DFT-r2SCAN run on Mg3RuO5 (space group Pmn21) finished: D_calc = 4.80 g/cm^3, atomisation energy per atom = 5.19 eV per atom, DOS at the Fermi level = 0.134 per eV per atom
DFT-r2SCAN run on Mn₄AlSnGe (space group P4mm) finished: D_calc = 6.60 g/cm^3, E_compound − E_competing phases = 72 meV/atom, atomisation energy per atom = 3.49 eV per atom, DOS at the Fermi level = 0.47 per eV per atom
DFT-r2SCAN run on CaMgRh2O5 (space group P63/mmc) finished: net spin moment = 0.00 μB/atom
r2SCAN+U run on Y₂CuO₄ (space group I4/mmm) finished: D_calc = 5.88 g/cm^3, E_compound − E_competing phases = 37 meV/atom
DFT-r2SCAN run on L10 FeNi (space group P4/mmm) finished: mean atomic volume = 11.2 Å3/atom; vs expt.: volume = 11.49 Å³/atom (diffraction)
DFT-r2SCAN run on ThRu₃B₂ (space group P6/mmm) finished: K0 = 243 GPa
HSE06 with spin-orbit coupling run on wurtzite CdTe (space group P6₃mc) finished: HSE06 direct–fundamental gap difference including SOC = 0.00 eV, HSE06 band gap reduction due to spin-orbit coupling = 0.30 eV
spin-polarised G₀W₀@HSE06 (with r2SCAN+U's spin-orbit coupling added) run on HgNi₃O₄ (space group P3̄m1), start: HSE06 finished: G0W0(HSE06) quasiparticle gap including SOC = 1.54 eV, energy separation between spin-up and spin-down conduction band minima from one-shot GW on HSE06 with spin-orbit interaction = 0.00 eV, HSE06+G0W0+SOC energy of the lowest empty d level relative to the conduction band minimum = 3.48 eV
DFT-r2SCAN run on Tl₂PoTe₃ (space group C2/m) finished: net spin moment = 0.00 μB/atom
r2SCAN+U run on BaMnCrO₆ (space group P2₁/c) (remark: the magnetic order is undecided) finished: net spin moment = 0.33 μB/atom
r2SCAN+U run on Ba₂Sr₆Ti₅Re₃O₂₄ (space group C2/m) finished: D_calc = 6.51 g/cm^3, E_compound − E_competing phases = 52 meV/atom
DFT-r2SCAN run on Sr₂Ca₃O₅ (space group C2/m) finished: mean atomic volume = 15.1 Å3/atom